| formula | symmetry | case | method | remark | result | experiment |
|---|---|---|---|---|---|---|
| NdPd₂O₄ | I4₁/a, #88 | - | DFT-PBE | 4f moments left out | largest local moment 0.06 μ_B; volume magnetization μ0M 0.03 T; absolute value of the spin polarization at EF 15 %; E(lowest non-FM order) − E(FM) 1 meV per magnetic atom | - |
| CrVO₃ | P1, #1 | - | r2SCAN+rVV10 | - | ΔEf -2.58 eV per atom | - |
| Li₂IrO₄ | P2/c, #13 | - | DFT-r2SCAN | - | V/N 10.4 A^3/atom | - |
| Rb₂Ba₂W₃O₁₂ | C2, #5 | - | DFT-r2SCAN | - | V/N 18.4 A^3/atom | - |
| Ba₂Co₂O₅ | Cc, #9 | - | r2SCAN+U | - | largest local moment 2.66 μ_B; volume magnetization μ0M 0.00 T; E(lowest non-FM order) − E(FM) -177.2 meV per magnetic atom | - |
| Sc₂SnB₂ | P6̄m2, #187 | non-spin-polarized | DFT-PBE | - | shear modulus μ 85 GPa; Young's modulus E 205 GPa | - |
| BaBiO₂Br | Cmcm, #63 | - | DFT-PBE | - | computed band gap Eg 3.15 eV | - |
| BaC₂ | P4/mmm, #123 | - | DFT-r2SCAN | - | net magnetization 0.00 μB/atom | - |
| GdPdBi | F-43m | - | DFT-r2SCAN | - | exothermicity of the O₂ uptake reaction 9.13 eV per molecule; O₂ uptake by weight in the first reaction step 5.1 % | - |
| FrFeMo₂O₈ | P3̄, #147 | - | r2SCAN+U | - | net magnetization 0.00 μB/atom | - |
| K₂HfO₃ | C2/m, #12 | - | DFT-r2SCAN | - | net magnetization 0.00 μB/atom | - |
| CsHIF₇ | Amm2, #38 | - | DFT-PBE | - | net magnetization 0.00 μB/atom | - |
| Ta₂Co₄RhIr | P4/mmm, #123 | - | DFT-r2SCAN | the magnetic order is undecided | net magnetization 0.42 μB/atom | - |
| ScTaReIr | F4̄3m, #216 | - | DFT-r2SCAN | - | net magnetization 0.00 μB/atom | - |
| Ca₂CoNiGe₄ | P2₁/m, #11 | - | DFT-r2SCAN | - | net magnetization 0.00 μB/atom | - |
| Ag₂Se | P42₁2, #90 | - | HISS | - | HISS-predicted energy gap 0.90 eV; offset of the lowest direct gap above the band gap calculated with HISS 0.67 eV | Ag2Se (P212121): band gap 0.2 eV (polycrystal) |
| MgMoN₂ | P6₃/mmc, #194 | - | DFT-PBE | - | volumetric mass density 6.28 g/cm^3; energy relative to competing phases -203 meV/atom; cohesive energy Ec 5.47 eV per atom | - |
| BaNi₂Si₂ | Cmcm, #63 | - | DFT-PBE | - | net magnetization 0.00 μB/atom | - |
| GdNi | P6₃/mmc, #194 | - | DFT-PBE | - | computed band gap Eg 0.00 eV | - |
| LiTi2Cl6 | Fdd2 | - | DFT-PBE | - | V/N 22.8 A^3/atom | - |
| NaMnInS3 | Cmcm | - | DFT-r2SCAN | - | net magnetization 0.00 μB/atom | - |
| Ba₂Ir₃B₂ | P6₃/mmc, #194 | non-spin-polarized | DFT-r2SCAN | - | volumetric mass density 11.52 g/cm^3; cohesive energy Ec 5.79 eV per atom; DOS at EF 0.48 per eV per atom | - |
| TlCuFe2S4 | Fmm2 | - | r2SCAN+rVV10 | - | net magnetization 0.00 μB/atom | - |
| GdGaI | P3̄m1, #164 | - | r2SCAN+rVV10 | - | net magnetization 0.00 μB/atom | - |
| Li₃Mo₆S₈ | R3, #146 | - | DFT-r2SCAN | - | ΔEf -1.00 eV per atom | - |
| SrUTi₂O₆ | Pmn2₁, #31 | compare: mixture | DFT-PBEsol | - | DFT energy gap at the PBEsol level 0.00 eV | - |
| MgNi4Ga3 | Im-3m | - | DFT-r2SCAN | - | net magnetization 0.00 μB/atom | - |
| Mn₂F₅ | C2/c, #15 | - | r2SCAN+U fit to orders | - | magnon band width W_mag (fit to spin configurations) 46 meV; Weiss constant from a fit to ordered spin states 141 K; magnon velocity from energy mapping 4.4 km/s; molecular-field Néel point (fit to ordered spin states) 204 K | Mn2F5 (phase not stated): Curie-Weiss temperature -45 K (magnetic susceptibility) |
| HfPd₂Zn | Fm3̄m, #225 | - | DFT-r2SCAN | - | ΔEf -0.68 eV per atom | - |
| vacancy-ordered double perovskite Rb₂SnCl₆ | Fm3̄m, #225 | - | DD-RSH-CAM with spin-orbit coupling | - | computed energy by which the lowest direct gap exceeds the band gap with the DD-RSH-CAM functional 0.00 eV | - |
| Ti₆InAlN₂ | Fm3̄m, #225 | - | DFT-r2SCAN | - | V/N 14.3 A^3/atom | - |
| KSc₂InS₄ | P2/m, #10 | - | HSEsol | - | net magnetization 0.00 μB/atom | - |